As measured, Fe0.5Ni0.5 (alloy, Fm-3m) has an ordered moment of 2.6 μB (for Fe, neutron diffraction and magnetometry). At the r2SCAN level, rhombohedral NiFe in R3̄m shows a density of states within about 0.4 eV of the Fermi level of 0.824 states/eV per atom, a spin polarisation near the Fermi level of -69.73 % and a largest spin moment on one atom of 2.774 μB.

Experimentally, unstrained SiO2 (P42/mnm) has an optical gap of 8.75 eV (single crystal, 290 K, optical absorption threshold). At the AM05 level, monoclinic silicon(IV) oxide in C2/c (+0.8% biaxial strain in the (010) plane) shows a calculated smallest direct gap of 5.718 eV.

At the rev-vdW-DF2 level, HfSnO4 in P-4m2 shows a formation energy of -2.72 eV per atom.

At the PBEsol level, tetragonal Ag₃Au₅ in I4/mmm (-1% biaxial strain in the (110) plane) shows a lattice constant a of 5.746 Å, a lattice constant c of 8.116 Å, a density of 16.22 g/cm³, a mean distance to the nearest neighbour of 2.853 Å, a shortest distance from Au to its first shell of neighbours of 2.853 Å and a longest distance from Au to its first shell of neighbours of 2.890 Å.

At the PBE+U level, monoclinic Na₃CrCo₂O₆ in C2/m shows a magnetic moment of 0.25 μB per atom.

According to PBE+D3(BJ), ZrPtSe4 in P-3m1 (-3% uniaxial strain along [11-20], other dimensions held) has a mean distance to the nearest neighbour of 2.585 Å, a shortest distance from Pt to its first shell of neighbours of 2.498 Å and a longest distance from Pt to its first shell of neighbours of 2.511 Å.

According to PBE+D3(BJ), cubic Cs₂CdPbBr₆ in Fm3̄m (+2% biaxial strain in the (001) plane) has a hole mass (harmonic mean over directions) of 0.533 m_e, an energy relative to the unstrained cell of 4.705 meV/atom and a mean in-plane stress, positive in tension of 0.947 GPa.

According to PBEsol, trigonal Ti₃AlN₄ in P3m1 has an elastic constant C33 of 258.0 GPa, an elastic constant C44 of 60.01 GPa, a Poisson's ratio (Hill average) of 0.369, a longitudinal speed of sound in a polycrystal of 8.312 km/s, a transverse speed of sound in a polycrystal of 3.791 km/s and an elastic Debye temperature of 563.0 K.

At the HSE06@PBE level, orthorhombic Cd₂ZnS₃ in Imm2 (at 3 GPa) shows a calculated smallest direct gap of 2.303 eV.

Experimentally, SnSe (Fm-3m) has a = 6.02 Å (cF8). Experimentally, SnSe (Pnma) has a density of 6.18 g/cm³ (theoretical (fully dense) density). At the PBEsol level, rocksalt stannous selenide in Fm3̄m shows a density of 6.272 g/cm³, a mean distance to the nearest neighbour of 2.969 Å, a lattice constant a of 5.938 Å and a mean distance from the Se site to its 6 nearest neighbours of 2.969 Å.

At the PBEsol level, YHf2Zr in Pmm2 (+1.2% uniaxial strain along [001]) shows a density of states within about 0.2 eV of the Fermi level of 0.837 states/eV per atom, a mean Fermi velocity of 2.799 10⁵ m/s, an energy relative to the unstrained cell of 1.365 meV/atom and a uniaxial stress, positive in tension of 1.415 GPa.

At the MACE-MPA-0 (machine-learned potential) level, monoclinic ordered CuIn₀.₅Ga₀.₅O₂ in P2/m shows a shear modulus (Hill average) of 46.07 GPa, a Young's modulus (Hill average) of 123.5 GPa, a Poisson's ratio (Hill average) of 0.340, a longitudinal speed of sound in a polycrystal of 5.609 km/s, a transverse speed of sound in a polycrystal of 2.761 km/s and an elastic Debye temperature of 393.5 K.

According to HSE06@PBE, orthorhombic GeHfO₄ in Cmmm has a calculated smallest direct gap of 3.221 eV.

At the r²SCAN0 level, monoclinic BiSbSeTe₂ in Cm shows a calculated band gap of 1.17 eV.

According to PBEsol, Ti2CoAl in P4/mmm has a density of 5.375 g/cm³, a mean distance to the nearest neighbour of 2.662 Å, a lattice constant a of 3.989 Å, a lattice constant c of 3.526 Å and a mean distance from the Co site to its 12 nearest neighbours of 2.715 Å.

According to PBEsol, NaInS2 in Pna21 has a lowest optical phonon at the zone centre (negative if imaginary) of 47.80 cm⁻¹, a mean electronic relative permittivity of 4.545 and a long-wavelength refractive index (mean over directions) of 2.132.

According to PBE, a freestanding sheet of ordered Sb₂Se₀.₅Te₂.₅ (+1% biaxial strain in its plane) has a lowest optical phonon at the zone centre (negative if imaginary) of 35.77 cm⁻¹.

At the MACE-MPA-0 (machine-learned potential) level, Ga3AlAs4 in Cm (-0.5% biaxial strain in the (001) plane) (remark: without LO-TO splitting) shows a highest zone-center phonon of 334 cm⁻¹.

At the PBE level, monoclinic aluminum orthoniobate in P2₁/c shows a hole mass (harmonic mean over directions) of 1.598 m_e.

At the PBEsol level, Ni2GeSi in P21/m (-1.2% uniaxial strain along [100]) shows a longest distance from Ge to its first shell of neighbours of 2.773 Å and a mean transverse strain of 0.407 %.

According to PBEsol, cubic perovskite CaNbO₃ has a formation energy of -2.75 eV per atom.

In the lab, LaCo5 (P6/mmm) shows a saturation moment per atom of 1.18 μB (CaCu5 type, 4.2 K). According to PBE, CaCu5-type LaCo₅ has a magnetic moment of 1.14 μB per atom.

At the PBEsol level, trigonal Zn₂PI in P3m1 shows a lowest optical phonon at the zone centre (negative if imaginary) of 46.57 cm⁻¹.

According to PBEsol, monoclinic Al₂SiGeO₇ in Cm (remark: without LO-TO splitting) has a highest zone-center phonon of 1101 cm⁻¹.

According to r2SCAN, a freestanding sheet of WSSe (remark: without LO-TO splitting) has a highest zone-center phonon of 419 cm⁻¹.

At the LDA level, orthorhombic ordered CdS₀.₅Se₀.₂₅Te₀.₂₅ in Pmm2 (at 1.5 GPa) shows a density of states within about 0.2 eV of the Fermi level of 0.168 states/eV per atom.

According to PBEsol, orthorhombic ordered In₀.₅Sc₀.₅N in Pna2₁ has an energy relative to the P3m1 structure of 0.07 meV/atom.

As measured, Al (Fm-3m) has a volume of 16.41 Å³/atom (diffraction). According to PET-MAD-S 1.6 (machine-learned potential), fcc aluminium has a volume of 15.9 Å³ per atom.

At the PET-OMat-S (machine-learned potential) level, Cd3PBi in Cmme shows a bulk modulus of 38 GPa.

According to MACE-MPA-0+D3(BJ) (machine-learned potential), tetragonal ordered Sc₀.₄In₀.₂Al₀.₄N in I4/mmm has a bulk modulus of 214 GPa.

According to non-SCC DFTB (tight binding), rocksalt carborundum has an energy relative to the R3m structure of 894.8 meV/atom.

According to LDA, beta-titanium(III) bromide has a magnetic moment of 0.04 μB per atom.